First-principles data

[DFT (PBE)] Cd2Mg5O7 in I4/mmm, ε_biax = -3% in the (001) plane: lattice constant a = 3.063 Å, lattice constant c = 31.95 Å, density = 5.079 g/cm³, mean distance to the nearest neighbour = 2.123 Å, shortest distance from Cd to its first shell of neighbours = 2.166 Å, longest distance from Cd to its first shell of neighbours = 2.433 Å
[PBE+D3(BJ)] SnTe4Zr in P3m1, ε_biax = +0.8% in the (0001) plane: density of states within about 0.2 eV of the Fermi level = 0.398 states/eV per atom, energy relative to the unstrained cell = 0.866 meV/atom, mean in-plane stress, positive in tension = 0.608 GPa
[hybrid DFT (HSE06)] PbSe, two-dimensional crystal, +1% in-plane biaxial strain: computed smallest direct gap = 1.753 eV
[SevenNet-l3i5 (machine-learned potential)] wurtzite BrCu: shear modulus (Hill average) = 9.73 GPa, Young's modulus (Hill average) = 27.27 GPa, elastic constant C11 = 59.59 GPa, elastic constant C12 = 42.56 GPa, elastic constant C13 = 35.53 GPa, elastic constant C33 = 68.00 GPa
[DFT (LDA)] GaSe, two-dimensional crystal, uniaxially strained by +1.5% along a shortest lattice vector: computed smallest direct gap = 2.160 eV
[DFT (LDA)] Al3In in I4/mmm, ε_biax = -1% in the (001) plane: density of states within about 0.2 eV of the Fermi level = 0.431 states/eV per atom, mean Fermi velocity = 14.45 10⁵ m/s
[DFT (PBEsol)] HfTi3 in Imm2, +2.4% strain applied along the [100] axis: lattice constant a = 3.063 Å, lattice constant b = 9.322 Å, lattice constant c = 5.075 Å, density = 7.382 g/cm³, mean distance to the nearest neighbour = 2.875 Å, shortest distance from Ti to its first shell of neighbours = 2.861 Å
[DFT (PBEsol)] face-centered cubic Pt, P = 1.5 GPa: lattice constant a = 3.910 Å, density = 21.68 g/cm³, mean distance to the nearest neighbour = 2.765 Å, shortest distance from Pt to its first shell of neighbours = 2.765 Å, longest distance from Pt to its first shell of neighbours = 2.765 Å, change in volume = -0.509 % [lab value: Pt (fc cubic, Fm-3m) at ambient pressure: density 21.5 g/cm³ (293 K); Pt (fcc, Fm-3m) at ambient pressure: a = 3.92 Å]
[DFT (PBEsol)] Al3C3Lu in P6_3/mmc: elastic constant C44 = 154.8 GPa, Poisson's ratio (Hill average) = 0.168, longitudinal speed of sound in a polycrystal = 7.965 km/s, transverse speed of sound in a polycrystal = 5.031 km/s, elastic Debye temperature = 719.4 K
[DFT (PBE)] MnO2 in P42nm, -3% biaxial strain in the (001) plane, other dimensions held: hole mass (harmonic mean over directions) = 1.967 m_e, largest spin moment on one atom = 2.457 μB, mean in-plane stress, positive in tension = -17.27 GPa [lab value: unstrained MnO2 (P42/mnm): ordered moment 2.34 μB (for Mn)]
[DFT (PBEsol)] O6SnTiZn2 in R3, +1.5% strain applied along the [0001] axis: lattice constant a = 5.170 Å, lattice constant c = 14.03 Å, density = 6.036 g/cm³, mean distance to the nearest neighbour = 1.955 Å, shortest distance from Zn to its first shell of neighbours = 1.967 Å, longest distance from Zn to its first shell of neighbours = 2.235 Å
[DFT (LDA)] EuGe2-type CaSi2: volume = 20 Å³/atom [lab value: volume 22.25 Å³/atom (diffraction)]